Q: What does DFT-LDA give for N3TiWZr (P-6, #174)?
A: The computed band gap is 0.00 eV.

Task: estimate the HSE06 hybrid DFT result for Mg6InAl (Amm2) (remark: doubtful).
Answer: density of states within about 0.2 eV of the Fermi level 0.403 states/eV per atom

Q: What does r2SCAN meta-GGA give for CdPb2Se4Sn (R3m, #160) (-1.6% [0001] uniaxial strain)?
A: The energy relative to the unstrained cell is 1.143 meV/atom and the uniaxial stress, positive in tension is -0.819 GPa.

Q: What does HSE06 hybrid DFT give for Au3NbSeTe3 (R3m, #160)?
A: The computed smallest direct gap is 1.916 eV.

Task: estimate the TPSS result for As2BeMgP2Sn2 (P1, #1).
Answer: energy of formation -0.27 eV per atom

Task: estimate the HISS result for WAgNi4 (F-43m).
Answer: density of states within about 0.2 eV of the Fermi level 0.613 states/eV per atom

Task: estimate the DFT (PBEsol) result for Ga2Al2PAs3 (Fmm2) (+1.5% biaxial strain in the (001) plane) (remark: doubtful).
Answer: mean electronic relative permittivity 11.12 and long-wavelength refractive index (mean over directions) 3.334

Task: estimate the BEEF-vdW result for SW2 (P4/nmm, #129) (remark: without LO-TO splitting).
Answer: top optical phonon 257 cm⁻¹

Q: What does PET-OMat-S (machine-learned potential) give for AsLiSr (P6_3/mmc, #194)?
A: The volume is 24.0 Å³ per atom.
As measured, AsLiSr (Pnma) has a volume of 23.13 Å³/atom (295 K, diffraction).

Task: estimate the vdW-DF result for CoLa2Sn (R3m, #160).
Answer: volume 27.6 Å³ per atom

Task: estimate the AFQMC result for LiSrP (P4/nmm).
Answer: cohesive energy 3.381 eV/atom

Q: What does r2SCAN meta-GGA give for Ni8Sn (I4/mmm, #139) (under biaxial strain of +1.5% in the (001) plane) (remark: without LO-TO splitting)?
A: The top optical phonon is 266 cm⁻¹.